r2SCAN gives tetragonal NbSn$_{2}$ (No. 140) a ΔH$_{f}$ of -0.1 eV/atom.
r²SCAN+D4 gives KNa3S2 (P-4m2) (remark: doubtful: it includes the strain energy of another functional's geometry) a ΔH$_{f}$ of -1.3 eV/atom.
PET-MAD-S 1.6+D3(BJ) (machine-learned potential) predicts that Cd4HgSe2Te3 (R3m) has a ΔH$_{f}$ of -0.5 eV/atom.
r²SCAN+SOC gives tetragonal TaWGe (No. 129) a ΔH$_{f}$ of 0.0 eV/atom.
r2SCAN predicts that tetragonal Cs$_{3}$AuBr$_{2}$ (No. 139) has a ΔH$_{f}$ of -1.5 eV/atom.
optB88-vdW gives Cs2GeSeTe (P21/m) (remark: doubtful: it includes the strain energy of another functional's geometry) a ΔH$_{f}$ of -0.8 eV/atom.
PET-MAD-S 1.6 (machine-learned potential) gives hexagonal ordered Ta$_{0.2}$Nb$_{0.8}$N (No. 187) a ΔH$_{f}$ of -1.4 eV/atom.
optB88-vdW predicts that AlGeSi6 (R3) (remark: doubtful: it includes the strain energy of another functional's geometry) has a ΔH$_{f}$ of 0.2 eV/atom.
r2SCAN predicts that tetragonal LaNiP (No. 109) has a ΔH$_{f}$ of -1.3 eV/atom.
vdW-DF3-opt2 predicts that cubic RbBaHgSb (No. 216) has a ΔH$_{f}$ of -0.7 eV/atom.
PBEsol gives orthorhombic ordered CdS$_{0.25}$Se$_{0.5}$Te$_{0.25}$ (No. 38) a ΔH$_{f}$ of -0.5 eV/atom.
PET-OMat-S (machine-learned potential) gives monoclinic CsRb$_{3}$Au$_{2}$HCl (No. 6) a ΔH$_{f}$ of -0.7 eV/atom.
PBEsol predicts that orthorhombic ordered NaLi$_{2}$P$_{0.5}$Sb$_{0.5}$ (No. 25) has a ΔH$_{f}$ of -0.5 eV/atom.
PBEsol predicts that monoclinic GaSbTa$_{2}$O$_{8}$ (No. 3) has a ΔH$_{f}$ of -2.3 eV/atom.
r²SCAN+rVV10 gives monoclinic CuNiGe$_{3}$O$_{8}$ (No. 8) a ΔH$_{f}$ of -1.5 eV/atom.
LDA predicts that IrSbTe (P213) has a ΔH$_{f}$ of -0.3 eV/atom.
r²SCAN-L gives monoclinic Cu$_{3}$ScAl$_{2}$O$_{6}$ (No. 12) (remark: doubtful: it includes the strain energy of another functional's geometry) a ΔH$_{f}$ of -2.3 eV/atom.
MACE-MPA-0 (machine-learned potential) gives tetragonal InSb$_{2}$O$_{4}$Br (No. 123) a ΔH$_{f}$ of -1.5 eV/atom.
PET-OMAD-S (machine-learned potential) predicts that tetragonal TiNbCu$_{3}$Al$_{3}$ (No. 99) has a ΔH$_{f}$ of -0.1 eV/atom.
PET-OMat-S (machine-learned potential) predicts that tetragonal VCo$_{3}$Zn$_{2}$ (No. 123) has a ΔH$_{f}$ of -0.1 eV/atom.
PET-OMAD-S (machine-learned potential) predicts that Pt3Ag5 (R-3m) has a ΔH$_{f}$ of 0.0 eV/atom.
MS-B86bl gives ZrMo2N (P4/nmm) a ΔH$_{f}$ of -0.8 eV/atom.
r2SCAN predicts that tetragonal ordered InAs$_{0.2}$Sb$_{0.8}$ (No. 82) has a ΔH$_{f}$ of -0.3 eV/atom.
As measured, PtGe (Pnma) has a formation enthalpy of -91 kJ/mol (by direct synthesis calorimetry). r²SCAN+rVV10 predicts that tetragonal PtGe (platinum monogermanide) (No. 129) has a ΔH$_{f}$ of -0.4 eV/atom.
r2SCAN gives tetragonal Fr$_{2}$AgYBr$_{2}$Cl$_{4}$ (No. 139) a ΔH$_{f}$ of -2.1 eV/atom.
PBEsol predicts that MgZn2SeTe2 (Imm2) has a ΔH$_{f}$ of -0.6 eV/atom.
LDA gives CuAl2-type Ta$_{2}$Ni (remark: doubtful: it includes the strain energy of another functional's geometry) a ΔH$_{f}$ of -0.2 eV/atom.
r2SCAN gives Ca3Al4Sn2 (P-62m) a ΔH$_{f}$ of -0.4 eV/atom.
rSCAN gives hexagonal Ti$_{2}$PtAuIn$_{2}$ (No. 187) a ΔH$_{f}$ of -0.5 eV/atom.
r2SCAN gives Zr5Li (P4/mmm) a ΔH$_{f}$ of 0.1 eV/atom.
PBEsol gives tetragonal BaZn (No. 123) a ΔH$_{f}$ of -0.1 eV/atom.
LDA gives Cd2Hg2Se3Te (Pm) a ΔH$_{f}$ of -0.3 eV/atom.